DFT (LDA) run on Na2CdGe2S6 (Cc) finished: formation energy = -0.7 eV per atom
G0W0 from r2SCAN with spin-orbit coupling run on spinel zinc chromite, on the r2SCAN+U structure finished: computed bandgap = 3.9 eV
r2SCAN0 run on Fe14Y2B (No. 136) finished: lattice constant a = 8.866 Å, c-axis lattice parameter = 12.240 Å [observed: a = 8.761, c = 12.032 Å (300 K)]
HSE06+D3 run on tetragonal sodium borohydride (No. 137) finished: lattice constant a = 4.212 Å, c-axis lattice parameter = 5.717 Å [observed: a = 4.332 Å (low-temperature tetragonal, below 190 K, X-ray diffraction)]
DFT (LDA) run on zinc bromide (No. 142) finished: formation energy = -0.8 eV per atom [observed: formation enthalpy = -328 kJ/mol, or -1.13 eV/atom (298 K)]
RPBE run on β-silver iodide finished: lattice constant a = 4.800 Å, c-axis lattice parameter = 7.858 Å [observed: a = 4.58, c = 7.49 Å (wurtzite, 93 K)]
r2SCAN+D4 run on CdI2-type cobalt(II) bromide (remark: in its own antiferromagnetic order) finished: total magnetic moment per atom = 0.0 Bohr magnetons per atom
r2SCAN+D4 run on uranium diarsenide (No. 129) finished: volume per atom = 22 A^3/atom [observed: volume = 21.15 Å³/atom (diffraction)]